DFT results

DFT (PBEsol) run on hexagonal LuNaO₂ (P6₃/mmc), -1% axial strain in the [1-100] direction finished: strain energy = 0.930 meV per atom, uniaxial stress σ (positive in tension) = -2.268 GPa
SevenNet-0 (machine-learned potential) run on MoNi4 (I4/m) finished: volume = 12 Å^3/atom; vs measured: volume = 11.66 Å³/atom (diffraction)
r2SCAN meta-GGA run on tetragonal zinc titanium nitride (I-42d) finished: length of lattice vector a = 4.583 Å, c-axis lattice parameter = 9.143 Å, ρ = 4.886 g/cc, ⟨dNN⟩ = 1.955 Å, shortest center-to-vertex distance in the Ti coordination polyhedron = 1.925 Å, longest Ti bond length in the first coordination shell = 1.925 Å
DFT (PBEsol) run on trigonal AlRuW (P3₁12) finished: mean density of states in a window of roughly ±0.2 eV centred on EF = 0.646 states/eV per atom
SevenNet-0 (machine-learned potential) run on PNbO4 (I41/a) finished: formation energy per atom = -2.0 eV atom⁻¹
HSE06 hybrid DFT run on tetragonal Al₃Nb₂ (P4/m) finished: volume = 16 Å^3/atom
MACE-MPA-0 (machine-learned potential) run on orthorhombic FeTi₃ (Immm) finished: bulk modulus = 154 GPa
r2SCAN+D3(BJ) run on Rb2HfI6 (R-3) (remark: without LO-TO splitting) finished: top zone-centre optical mode = 153 cm-1
DFT (PBEsol) run on monoclinic CNTa₂Zr₂ (P2/m) finished: longitudinal wave velocity of the polycrystalline aggregate = 5.402 km s⁻¹, speed of sound (shear waves, polycrystal) = 2.851 km s⁻¹, Debye temperature (elastic) = 387.5 K
r2SCAN meta-GGA run on orthorhombic Pd₂Ta (Immm), (100) in-plane biaxial strain of -2.25%, no out-of-plane cell relaxation finished: ⟨dNN⟩ = 2.731 Å, shortest center-to-vertex distance in the Ta coordination polyhedron = 2.731 Å, longest Ta bond length in the first coordination shell = 2.874 Å
vdW-DF2 run on In2SSeTe (P21/m) finished: formation energy per atom = -0.4 eV atom⁻¹
PET-OMAD-S+D3(BJ) (machine-learned potential) run on monoclinic BiSbTe₃ (P2/m), under 1 GPa (remark: without LO-TO splitting) finished: top zone-centre optical mode = 158 cm-1; vs measured: BiSbTe3 (alloy, R-3m) at ambient pressure: highest zone-centre phonon = 155.5 cm⁻¹ (Raman)
r2SCAN meta-GGA run on tetragonal Ba₂O₅Sc₂ (P4/mmm), under 3 GPa (remark: without LO-TO splitting) finished: top zone-centre optical mode = 761 cm-1
PET-OMat-S (machine-learned potential) run on orthorhombic Ge₂TaTi (Pmmm) finished: bulk modulus = 137 GPa
r2SCAN meta-GGA run on cubic Al₄NbZr (F-43m), (001) in-plane biaxial strain of +1%, no out-of-plane cell relaxation finished: ⟨dNN⟩ = 2.762 Å, shortest center-to-vertex distance in the Nb coordination polyhedron = 3.056 Å, longest Nb bond length in the first coordination shell = 3.210 Å
PET-MAD-S 1.6 (machine-learned potential) run on orthorhombic CaCdPt₂Sr (Imm2) finished: lowest zone-centre optic mode frequency (negative when imaginary) = 73.38 cm-1
HSE06 hybrid DFT run on orthorhombic ordered In₀.₈Ga₀.₂As (Imm2) (remark: doubtful: it includes the strain energy of another functional's geometry) finished: formation energy per atom = -0.4 eV atom⁻¹
r2SCAN meta-GGA run on rhombohedral BeSeTeZn (R3m), +4.5% uniaxial deformation along [1-100], cell otherwise fixed finished: strain energy = 15.26 meV per atom, uniaxial stress σ (positive in tension) = 4.647 GPa
TM run on trigonal CuS₃Y₂ (P-3m1) finished: mean density of states in a window of roughly ±0.2 eV centred on EF = 0.249 states/eV per atom
r2SCAN+SOC run on rhombohedral Al₂GaGe (R3m) finished: volume = 19 Å^3/atom
DFT (PBEsol) run on trigonal Cd₃HgSeTe₃ (P3m1) finished: calculated band-gap energy = 0.0 eV
PET-OMAD-S (machine-learned potential) run on trigonal AsB₃PSb (P3m1) (remark: without LO-TO splitting) finished: top zone-centre optical mode = 768 cm-1
r2SCAN+D3(BJ) run on monoclinic HfSTe₂ (P2₁/m) finished: ρ = 7.630 g/cc, ⟨dNN⟩ = 2.701 Å, length of lattice vector a = 5.458 Å, unit-cell edge length b = 3.781 Å, c-axis lattice parameter = 10.03 Å, interaxial angle β in the conventional cell = 101.6 degrees
r2SCAN meta-GGA run on trigonal As₂F₂O₆Ti (P-3m1), fixed HfAs₂O₆F₂ cell finished: calculated min. direct gap = 2.716 eV
DFT-LDA run on tetragonal CuNiSn (I4/mmm) finished: mean density of states in a window of roughly ±0.2 eV centred on EF = 0.397 states/eV per atom
DFT (PBEsol) run on tetragonal In₂OSi (I-42d) (remark: without LO-TO splitting) finished: top zone-centre optical mode = 356 cm-1
SevenNet-0 (machine-learned potential) run on monoclinic Ga₂Ge₂O₇ (C2/m) (remark: without LO-TO splitting) finished: top zone-centre optical mode = 1007 cm-1
r2SCAN meta-GGA run on tetragonal ordered MgSe₀.₂₅Te₀.₇₅ (I-42m) (remark: without LO-TO splitting) finished: top zone-centre optical mode = 294 cm-1
HSE06 hybrid DFT run on rhombohedral MnOSc₂ (R3m) finished: mean density of states in a window of roughly ±0.2 eV centred on EF = 0.416 states/eV per atom, spin polarization ratio near the Fermi energy = -24.00 %, maximum local spin moment = 4.134 μB
DFT (PBEsol) run on yavapaiite-type GeO₈P₂Sr (C2/m) finished: lowest zone-centre optic mode frequency (negative when imaginary) = 43.14 cm-1
r2SCAN meta-GGA run on cubic HNTi (F-43m), fixed ZrNH cell (remark: without LO-TO splitting) finished: top zone-centre optical mode = 847 cm-1
BEEF-vdW run on tetragonal AuPt₂Zn₃ (P4/mmm), under 3 GPa (remark: without LO-TO splitting) finished: top zone-centre optical mode = 208 cm-1